First-principles data

compound	space group	theory	remark	volume [Å³/atom]	measured
Co4Fe3Ni	P-4m2	SevenNet-l3i5 (machine-learned potential)	-	10.9	-
Bi1 O6 Sc1 Sr2	R-3	HSE06	-	13.8	-
As1 Ca1 H1 Mn1	P4/nmm	SevenNet-l3i5 (machine-learned potential)	-	17.0	-
Cu5 Ge2 Mn1	Amm2	SevenNet-0 (machine-learned potential)	not the ground state	12.9	-
Cu1 Mo6 Pt1	Pm-3	LDA	-	14.5	-
SnSi2O6	C222	SG4	-	16.3	-
As2 Ga3 Sb1	Cmc2_1	PET-OMat-S (machine-learned potential)	-	25.8	-
ordered Ga0.4Al0.6Sb0.8P0.2	Cm	N12	-	26.6	-
Ga1 Hf5	Cmmm	r²SCAN	-	20.7	-
As1 Cu1 Sr1	P6_3/mmc	PBEsol	-	21.6	-
O2 Si1	R32	LDA	-	15.9	O2 Si1 (P3221): volume = 12.58 Å³/atom (298 K, diffraction)
Rb2KAs	Cmcm	r²SCAN	-	40.7	-
A15 V3Pd	Pm-3n	rev-vdW-DF2	-	13.7	volume = 14.07 Å³/atom (diffraction)
BeGeN2	I-42d	PBEsol	-	9.2	-
Ga1 Ni1 Pt1 Rh1	F-43m	PBEsol	-	13.1	-
As1 Cr1 Se1	P2_13	r²SCAN	-	19.2	-
Ga2 Pd1 Pt1 Zr2	P-6m2	r²SCAN	-	17.1	-
La1 Sn1 Zn1	I4/mmm	r²SCAN	-	26.5	-
Co4 Ir2 Ni1	Imm2	PBEsol	doubtful: it relaxed to a cell whose proportions differ from the given one's by over 8%	11.5	-
Mg2 Sr3	P4/mmm	PET-OMAD-S (machine-learned potential)	-	38.6	-
Ag1 Au2 Pd6	C2/m	r²SCAN	-	15.7	-
Nb4 Ni1	Fmmm	r²SCAN	-	16.4	-
Co2 Ti2 Y1	I4/mmm	SevenNet-0 (machine-learned potential)	doubtful: it relaxed to a cell whose proportions differ from the given one's by over 8%	16.9	-
tetragonal perovskite PbTiO3	-	LDA	-	12.1	volume = 12.66 Å³/atom (90 K, diffraction)
Ba1 O3 Sr2	Immm	r²SCAN	-	18.5	-
Cs3NaTe4	Immm	PBEsol	-	47.2	-
Ni3 P1	Cmcm	r²SCAN	-	10.7	Ni3 P1 (I-4): volume = 10.98 Å³/atom (diffraction)
As1 Mn1 Pt5	P4/mmm	SevenNet-l3i5 (machine-learned potential)	-	16.2	-
Co2 Ir5 Rh1 Zr8	Cm	r2SCAN+rVV10	-	17.6	-
Co3 Ge3 Pd1 Si1	Cm	r²SCAN	-	13.5	-
RhCuAl2	Cmme	r²SCAN	-	13.2	-
Br6 Cs2 K1 Mo1	Fm-3m	PBEsol	-	35.6	-